According to r2SCAN, Ba3Ir2O9 in R-3m, no. 166 has a net magnetic moment μ of 0.00 Bohr magnetons per atom. According to r2SCAN, Tm2Pd3In in P-3m1, no. 164 has an average volume per atom of 19.2 Å³ per atom. At the HSE06 level, CdAs2 (cadmium diarsenide) in P43212, no. 96 shows a theoretical VBM–CBM gap of 1.48 eV. In the lab, CdAs2 (I4122) shows a band gap of 0.99 eV (300 K, optical absorption). At the r2SCAN level, the (20-21) surface plane of Zr5Al3C in P63/mcm, no. 193 shows a surface energy of 1.96 J/m^2. According to r2SCAN, tetragonal Mo2B in I4/mcm has an elongation ratio of the Wulff shape of 1.01, a flatness of the Wulff construction of 1, a weighted surface energy of the Wulff shape of 3.16 J/m^2, an E_form (5 nm NP) of -0.030 eV atom⁻¹ and a sphericity of the equilibrium crystal shape of 0.97. According to r²SCAN+rVV10, Hg8Cd7MoTe8S8 in P1 has an E_f of -0.30 eV atom⁻¹. At the r2SCAN level, Co in an interstitial position in Ni7PdSi8 in P-1, no. 2 (remark: with one Ni atom pushed out of its site) shows a volume occupied by a single inserted Co atom of 11.2 Å³. According to r²SCAN+rVV10, La12Sn5S28 in P1 has a D_calc of 4.72 g/cm³, a formation energy with respect to competing phases of 25 meV/atom and a cohesive energy of 5.31 eV atom⁻¹. As measured, La3Sn1.25S7 (alloy, hexagonal, P63) has a density of 4.775 g/cm³ (single crystal, calculated from X-ray cell). At the r²SCAN+rVV10, against HSE06's band edges level, Fe in an interstitial position in Zn3TeSe2 in Cc, no. 9 shows a donor CTL below the CB minimum of 0.22 eV and a deepest defect energy level (above the VBM or below the CBM, whichever is closer) of 0.56 eV. At the r2SCAN level, TiTa2Mo in Immm, no. 71 shows an elongation ratio of the Wulff shape of 1.02, a flatness of the Wulff construction of 1.04, a percentage area of the main crystallographic form in the equilibrium habit of 38 %, a weighted surface energy of the Wulff shape of 2.576 J/m^2, an E_form (5 nm NP) of 0.276 eV atom⁻¹ and a sphericity of the equilibrium crystal shape of 0.96. According to DD-RSH-CAM with spin-orbit coupling, Y3ScO6 in R-3, no. 148 has a theoretical VBM–CBM gap of 7.56 eV. According to r2SCAN, YScMn3FeGe4 in Pmm2, no. 25 has a net magnetic moment μ of 0.57 Bohr magnetons per atom. According to r2SCAN, Cs2CoO3 in Cmce, no. 64 has a D_calc of 4.77 g/cm³, a formation energy with respect to competing phases of -28 meV/atom and a cohesive energy of 3.91 eV atom⁻¹. At the r2SCAN level, Pd2Cu3 in P4/mmm, no. 123 shows an E_f of -0.11 eV atom⁻¹. At the r2SCAN level, Ba8Sr23RuO32 in Pmmm, no. 47 shows an incompressibility of 85 GPa. According to r2SCAN, the (150) surface plane of MgNiIn4 in Cmcm, no. 63 (spin-restricted) has a surface energy of 0.64 J/m^2.